Computed values

CuNiO4, sheet by PBE+U → net spin moment 0.2 μB per atom
chalcopyrite AgAlTe2, +2.25% (001) biaxial strain, out-of-plane dimension fixed by PBE+D3(BJ) → conduction-band effective mass 0.11 m₀
AlB2-type ScB2 (#191) by GGA-PBEsol → cell volume per atom 10 Å^3/atom [measured: volume = 10.08 Å³/atom (diffraction)]
Nb2W2As3P5 (Cm), -1% uniaxial strain along [010] by GGA-PBEsol → cell volume per atom 16 Å^3/atom
AlPS2Te2 (#5), (001)-plane biaxial strain: -1.5% by PBE+D3 → elastic strain energy 0.719 meV atom⁻¹, mean in-plane normal stress in the tension-positive convention -0.214 GPa
Pt3IrAl4 (#146) by r2SCAN+rVV10 → mean density of states in a window of roughly ±0.2 eV centred on E_F 0.430 states/eV per atom
VTaO4 (#109), (001)-plane biaxial strain: +1% by GGA-PBEsol → net spin moment 0.3 μB per atom
V2WGe6 (#21) by LDA → cell volume per atom 14 Å^3/atom
La2YAl3O9 (#65), +3% (001) biaxial strain, out-of-plane dimension fixed by MACE-MPA-0 (machine-learned potential) → elastic strain energy 26.20 meV atom⁻¹, mean in-plane normal stress in the tension-positive convention 12.04 GPa
SnPtTe4, freestanding sheet, ε_biax = +3.6% in plane by RPBE → VBM depth below vacuum 5.0 eV
BaSrZrSnO6 (#216) by GGA-PBEsol → conduction-band effective mass 0.38 m₀
MoTaS2Te2, freestanding sheet by GGA-PBE → mean density of states in a window of roughly ±0.2 eV centred on E_F 0.605 states/eV per atom